Simulation summary

## trigonal Hf2N2S (No. 164), C-for-N substitution, 25% C doping
GGA-PBE results
lattice parameter along the a axis: 3.616 Å
unit-cell edge length c: 6.432 Å
average distance from the dopant site to its 4 nearest neighbors: 2.149 Å
relative change in volume per atom: 1.701 %

## trigonal NbWC (No. 156)
GGA-PBEsol results
lattice parameter along the a axis: 3.078 Å
unit-cell edge length c: 4.754 Å
volumetric mass density: 12.29 g/cm^3
mean NN distance: 2.133 Å
shortest interatomic distance: 2.116 Å

## orthorhombic Ag3Sn (No. 59)
LDA results
lattice parameter along the a axis: 4.717 Å
b: 5.871 Å
unit-cell edge length c: 5.072 Å
volumetric mass density: 10.46 g/cm^3
mean NN distance: 2.886 Å
shortest interatomic distance: 2.881 Å
experiment: a = 2.99, c = 4.81 Å (on the paper's own axes), density 9.93 g/cm³ (Cu3Ti type (oP8))

## trigonal PbSiGe2 (No. 156)
GGA-PBE results
lattice parameter along the a axis: 4.232 Å
unit-cell edge length c: 14.07 Å
volumetric mass density: 5.790 g/cm^3
mean NN distance: 2.532 Å
shortest interatomic distance: 2.409 Å

## MgO, Sb-for-Mg substitution, 1 in every 27 substituted
GGA-PBE results
lattice parameter along the a axis: 4.304 Å
average distance from the dopant site to its 6 nearest neighbors: 2.305 Å
relative change in volume per atom: 4.113 %

## orthorhombic HfPdSi (No. 62)
GGA-PBE results
lattice parameter along the a axis: 6.615 Å
b: 3.903 Å
unit-cell edge length c: 7.618 Å
volumetric mass density: 10.57 g/cm^3
mean NN distance: 2.582 Å
shortest interatomic distance: 2.498 Å
experiment: a = 6.57, b = 3.874, c = 7.565 Å (diffraction, on the paper's own axes)

## rhombohedral CuGaTe2 (No. 160), P-for-Te substitution (next to 1 Cu and 3 Ga), 7.14% P doping
GGA-PBEsol results
lattice parameter along the a axis: 4.195 Å
unit-cell edge length c: 20.57 Å
average distance from the dopant site to its 4 nearest neighbors: 2.351 Å
relative change in volume per atom: -2.899 %

## tetragonal Y8Sc4In4SN15 (No. 107)
r²SCAN results
lattice parameter along the a axis: 6.810 Å
unit-cell edge length c: 19.06 Å

## L11 NiCu, Li-for-Ni substitution, 12.5% Li doping
GGA-PBEsol results
lattice parameter along the a axis: 2.476 Å
unit-cell edge length c: 12.20 Å
average distance from the dopant site to its 12 nearest neighbors: 2.486 Å
relative change in volume per atom: 0.346 %

## SnPtSe4 (P-3m1), Sb substituting for Sn, 1 in 4
rVV10 results
lattice parameter along the a axis: 3.893 Å
unit-cell edge length c: 11.09 Å
average distance from the dopant site to its 6 nearest neighbors: 2.837 Å
relative change in volume per atom: 0.218 %

## FeS, freestanding sheet
LDA results
lattice parameter along the a axis: 3.519 Å
mean NN distance: 2.133 Å
out-of-plane distance between the outermost atoms: 2.410 Å
average bond length from S to its 4 closest atoms: 2.133 Å

## M'-type YTaO4
LDA results
lattice parameter along the a axis: 5.073 Å
b: 5.354 Å
unit-cell edge length c: 5.248 Å
volumetric mass density: 7.832 g/cm^3
mean NN distance: 1.969 Å
angle β between the conventional lattice vectors a and c: 96.61 °
experiment: a = 5.295, b = 5.46, c = 5.108 Å (M' monoclinic, 300 K, P2/a setting, powder XRD, on the paper's own axes); YTaO4 (M' monoclinic, P2/c): density 7.55 g/cm³ (lightly doped phosphor)

## orthorhombic Cs2Al2As2O7 (No. 44)
r²SCAN results
lattice parameter along the a axis: 5.490 Å
b: 10.04 Å
unit-cell edge length c: 8.909 Å
volumetric mass density: 3.932 g/cm^3
mean NN distance: 1.967 Å
average bond length from Cs to its 5 closest atoms: 3.179 Å

## Rh
GGA-PBE results
lattice parameter along the a axis: 3.829 Å
volumetric mass density: 12.17 g/cm^3
mean NN distance: 2.708 Å
shortest interatomic distance: 2.708 Å
experiment: a = 3.796 Å (fcc, 293 K), density 12.41 g/cm³ (ccp, 293 K)

## In2Al2N3P (Pmm2), Pb substituting for Al (next to 2 N), 1 in 8
GGA-PBEsol results
lattice parameter along the a axis: 3.503 Å
b: 3.497 Å
unit-cell edge length c: 9.983 Å
average distance from the dopant site to its 2 nearest neighbors: 2.512 Å
relative change in volume per atom: 2.963 %

## orthorhombic MgZnSiO4 (No. 74), Al-for-Si substitution, 1 in every 8 substituted
r²SCAN results
lattice parameter along the a axis: 5.626 Å
b: 5.755 Å
unit-cell edge length c: 8.487 Å
average distance from the dopant site to its 6 nearest neighbors: 1.939 Å
relative change in volume per atom: 0.262 %

## monoclinic ordered CdSe0.2Te0.8 (No. 8), Mn-for-Cd substitution (site 1 of 5), 1 in every 15 substituted
GGA-PBEsol results
lattice parameter along the a axis: 7.843 Å
b: 4.528 Å
unit-cell edge length c: 18.62 Å
average distance from the dopant site to its 4 nearest neighbors: 2.615 Å
relative change in volume per atom: -1.015 %

## tetragonal IrAl2 (No. 123)
GGA-PBE results
lattice parameter along the a axis: 4.286 Å
unit-cell edge length c: 2.817 Å

## Fe4Co (I4/m)
GGA-PBE results
lattice parameter along the a axis: 6.373 Å
unit-cell edge length c: 2.848 Å

## tetragonal ordered CdTe0.5S0.5 (No. 115)
GGA-PBE results
lattice parameter along the a axis: 4.446 Å
unit-cell edge length c: 6.253 Å

## trigonal Pt2Al3 (No. 164), Ga-for-Al substitution (11-fold site), 1-in-27 doping, with -0.8% equibiaxial strain parallel to (0001)
GGA-PBEsol results
lattice parameter along the a axis: 4.174 Å
unit-cell edge length c: 5.212 Å
average distance from the dopant site to its 11 nearest neighbors: 2.799 Å
relative change in volume per atom: 0.026 %

## tetragonal CuSn3O4 (No. 99), Al-for-Sn substitution (site 3 of 3), 16.7% Al doping
r2SCAN+rVV10 results
lattice parameter along the a axis: 3.847 Å
unit-cell edge length c: 8.740 Å
average distance from the dopant site to its 4 nearest neighbors: 1.843 Å
relative change in volume per atom: -0.578 %

## orthorhombic SrHfO3 (No. 62), P-for-O substitution (site 2 of 2), 4.17% P doping
GGA-PBEsol results
lattice parameter along the a axis: 5.749 Å
b: 8.406 Å
unit-cell edge length c: 5.749 Å
average distance from the dopant site to its 2 nearest neighbors: 2.443 Å
relative change in volume per atom: 3.535 %

## Pb2ZrTiO6 (P4mm)
GGA-PBEsol results
lattice parameter along the a axis: 5.634 Å
unit-cell edge length c: 4.263 Å

## tetragonal ordered Ge0.75Si0.25 (No. 115), Ga-for-Si substitution, 1 in every 16 substituted
GGA-PBEsol results
lattice parameter along the a axis: 3.964 Å
unit-cell edge length c: 5.612 Å
average distance from the dopant site to its 4 nearest neighbors: 2.426 Å
relative change in volume per atom: 0.242 %

## trigonal SnPtS4 (No. 156), Bi-for-Pt substitution, 1 in every 4 substituted
rev-vdW-DF2 results
lattice parameter along the a axis: 3.661 Å
unit-cell edge length c: 11.25 Å
average distance from the dopant site to its 6 nearest neighbors: 2.709 Å
relative change in volume per atom: 3.159 %

## PbClI (Pnma), S substituting for Cl, 1 in 8
GGA-PBE results
lattice parameter along the a axis: 8.852 Å
b: 4.442 Å
unit-cell edge length c: 10.67 Å
average distance from the dopant site to its 3 nearest neighbors: 2.823 Å
relative change in volume per atom: -3.069 %

## CoNi3Si8 (R-3m)
GGA-PBE results
lattice parameter along the a axis: 3.827 Å
unit-cell edge length c: 37.48 Å

## monoclinic ordered W0.5Mo0.5S2 (No. 6)
PBE+D3(BJ) results
lattice parameter along the a axis: 5.465 Å
b: 3.155 Å
unit-cell edge length c: 6.278 Å
volumetric mass density: 6.540 g/cm^3
mean NN distance: 2.402 Å
angle β between the conventional lattice vectors a and c: 106.9 °

## TlBS3 (P21/c)
r²SCAN results
lattice parameter along the a axis: 6.945 Å
b: 11.91 Å
unit-cell edge length c: 5.791 Å
volumetric mass density: 4.706 g/cm^3
mean NN distance: 2.169 Å
angle β between the conventional lattice vectors a and c: 113.5 °
experiment: a = 6.874, b = 11.739, c = 5.775 Å (X-ray diffraction, on the paper's own axes)

## W3MoO12 (P4mm)
GGA-PBEsol results
lattice parameter along the a axis: 5.299 Å
unit-cell edge length c: 7.931 Å

## trigonal ZrTa2C3 (No. 164)
GGA-PBEsol results
lattice parameter along the a axis: 3.188 Å
unit-cell edge length c: 7.824 Å
volumetric mass density: 11.80 g/cm^3
mean NN distance: 2.240 Å
shortest interatomic distance: 2.225 Å